Calculated properties

Task: estimate the DFT (LDA) result for VCoSi in F-43m, cubic.
Answer: K0 219 GPa

Task: estimate the DFT-r2SCAN result for marcasite-type RuAs2.
Answer: average volume per atom 16.9 Å³/atom
As measured, it has a volume of 16.61 Å³/atom (diffraction).

Q: What does MS2 give for alpha-Ta2C in P-3m1, trigonal ((0001) biaxial strain, ε = +1%)?
A: The average volume per atom is 13.8 Å³/atom.
Experimentally, unstrained Ta2C (P-3m1) has a volume of 13.77 Å³/atom (293 K, diffraction).

Task: estimate the DFT-PBE result for a two-dimensional (2D) nanosheet of Tl2O (both in-plane lattice constants changed by +1.5%).
Answer: CBM depth below vacuum 3.57 eV